- ZrTi₂SiO₈ (Cmmm), neutral silicon-on-zirconium antisite defect, simulation box of 48 atoms: hybrid DFT (HSE06) calculated largest energy gap near the Fermi level 3.253 eV, calculated HOMO-LUMO energy gap ΔEHL 3.253 eV
- B₅N₂PAs₂ (Cm), neutral nitrogen vacancy (site 1 of 2), simulation box of 30 atoms: hybrid DFT (HSE06) calculated largest energy gap near the Fermi level 0.572 eV, calculated HOMO-LUMO energy gap ΔEHL 0.519 eV, net spin magnetization integrated over the cell 1 Bohr magnetons, largest on-site spin moment 0.250 Bohr magnetons
- CsLaPbF6 (P3), neutral F vacancy (8-fold site), 27-atom cell: hybrid DFT (HSE06) calculated largest energy gap near the Fermi level 4.079 eV, calculated HOMO-LUMO energy gap ΔEHL 1.331 eV, net spin magnetization integrated over the cell 1 Bohr magnetons, largest on-site spin moment 0.112 Bohr magnetons
- MgCrGaS4 (Imma), As substituting for S (next to 1 Cr, 2 Ga and 1 Mg), 1 in 16: hybrid DFT (HSE06) calculated largest energy gap near the Fermi level 0.369 eV, calculated HOMO-LUMO energy gap ΔEHL 0.000 eV, largest on-site spin moment 3.070 Bohr magnetons
- BaAu₂SiSe₄ (I222), neutral silicon-on-gold antisite defect, simulation box of 32 atoms: hybrid DFT (HSE06) (remark: doubtful) calculated largest energy gap near the Fermi level 0.699 eV
- Zn₂SiO₄-V, selenium substituting for silicon, substituted fraction x = 1/4: DFT (r2SCAN) calculated largest energy gap near the Fermi level 2.977 eV, calculated HOMO-LUMO energy gap ΔEHL 2.977 eV [experimental value: undoped Zn2SiO4 (willemite, R-3): band gap = 5.4 eV]
- CsVP₂S₇ (C2), antimony substituting for phosphorus, substituted fraction x = 1/6: DFT (r2SCAN) calculated largest energy gap near the Fermi level 0.623 eV, calculated HOMO-LUMO energy gap ΔEHL 0.623 eV
- CsH (P-6m2), Ba substituting for Cs, 1 in 18: hybrid DFT (HSE06) (remark: doubtful: the k-mesh, or the interpolation on it, may be too coarse) calculated largest energy gap near the Fermi level 3.202 eV, net spin magnetization integrated over the cell 1 Bohr magnetons, largest on-site spin moment 0.016 Bohr magnetons [experimental value: CsH (Fm-3m): band gap = 4.4 eV (at zero pressure)]
- HP2-SiS₂ (P2₁/c), rhodium substituting for silicon (site 3 of 3), substituted fraction x = 1/12: DFT-PBEsol (remark: doubtful) calculated largest energy gap near the Fermi level 0.685 eV
- Na₂Ca₂C₃O₉ (Amm2), chlorine substituting for oxygen (site 3 of 4), x_Cl = 11.1%: DFT (LDA) (remark: doubtful) calculated largest energy gap near the Fermi level 1.971 eV [experimental value: undoped Na2Ca2C3O9 (Amm2): optical gap = 6.05 eV (powder, UV cutoff edge in diffuse reflectance)]
- TlAsTe₂ (R3m), neutral arsenic-on-tellurium antisite defect (site 1 of 2), simulation box of 28 atoms: TM calculated largest energy gap near the Fermi level 0.412 eV, calculated HOMO-LUMO energy gap ΔEHL 0.000 eV [experimental value: undoped TlAsTe2 (amorphous): optical gap = 0.62 eV (300 K)]
- CaZnAsH (R3̄m), neutral arsenic-on-zinc antisite defect, simulation box of 56 atoms: hybrid DFT (HSE06) (remark: doubtful) calculated largest energy gap near the Fermi level 0.582 eV
- Cd₂Zn₂SSe₃ (P3m1): hybrid DFT (HSE06) calculated largest energy gap near the Fermi level 1.870 eV, calculated HOMO-LUMO energy gap ΔEHL 1.870 eV
- Al6PAsSb4 (P1): HSE06+SOC calculated largest energy gap near the Fermi level 1.369 eV, calculated HOMO-LUMO energy gap ΔEHL 1.369 eV
- sodium copper zirconium fluoride (NaCuZr₂F₁₁) (P1̄): HISS (remark: doubtful) calculated largest energy gap near the Fermi level 6.551 eV
- Ga₃Al₄P₆As (Cm), neutral gallium vacancy (site 1 of 3), simulation box of 28 atoms: hybrid DFT (HSE06) (remark: doubtful: the moment doesn't fit the electron count, so bands are partly filled on this k-mesh) calculated largest energy gap near the Fermi level 1.192 eV, calculated HOMO-LUMO energy gap ΔEHL 0.000 eV, net spin magnetization integrated over the cell 2 Bohr magnetons, largest on-site spin moment 0.424 Bohr magnetons
- Pb₅SnS₅Se (P3m1), germanium substituting for tin, substituted fraction x = 1/4: WC calculated largest energy gap near the Fermi level 0.310 eV, calculated HOMO-LUMO energy gap ΔEHL 0.310 eV
- YSc4InN6 (Pm): hybrid DFT (HSE06) calculated largest energy gap near the Fermi level 1.566 eV, calculated HOMO-LUMO energy gap ΔEHL 1.566 eV
- Cs₂IrOCl₅ (Cmcm), nitrogen substituting for oxygen, substituted fraction x = 1/4: HISS (remark: doubtful) calculated largest energy gap near the Fermi level 2.838 eV
- Fr₂GeP₂ (Ibam), niobium substituting for germanium, x_Nb = 25%: HSE06+SOC calculated largest energy gap near the Fermi level 0.846 eV, calculated HOMO-LUMO energy gap ΔEHL 0.846 eV, net spin magnetization integrated over the cell 0.998 Bohr magnetons, largest on-site spin moment 0.637 Bohr magnetons, maximum absolute site-resolved orbital moment m_orb 0.004 Bohr magnetons
- W₂Mo₂S₅Se₃ (Cm), antimony substituting for sulfur (site 5 of 5), x_Sb = 10%: HSE06+D3(BJ) (remark: doubtful: a hybrid seldom loses a moment, so this one has probably kept a false state from its start) calculated largest energy gap near the Fermi level 1.071 eV, calculated HOMO-LUMO energy gap ΔEHL 0.000 eV, net spin magnetization integrated over the cell 0.000 Bohr magnetons, largest on-site spin moment 0.001 Bohr magnetons
- CsRbAg2HfSe4 (P2): mBEEF calculated largest energy gap near the Fermi level 2.290 eV, calculated HOMO-LUMO energy gap ΔEHL 2.290 eV
- hexagonal GeSb₄Te₇, manganese substituting for germanium, substituted fraction x = 1/4: hybrid DFT (HSE06) calculated largest energy gap near the Fermi level 0.592 eV, calculated HOMO-LUMO energy gap ΔEHL 0.592 eV, net spin magnetization integrated over the cell 5 Bohr magnetons, largest on-site spin moment 4.456 Bohr magnetons [experimental value: GeSb4Te7 (amorphous): optical gap = 0.5 eV (film, optical transmission)]
- SiSe₂ (P2₁/c): vdW-DF-cx calculated largest energy gap near the Fermi level 2.521 eV, calculated HOMO-LUMO energy gap ΔEHL 2.521 eV [experimental value: SiSe2 (phase not stated): band gap = 2.4 eV]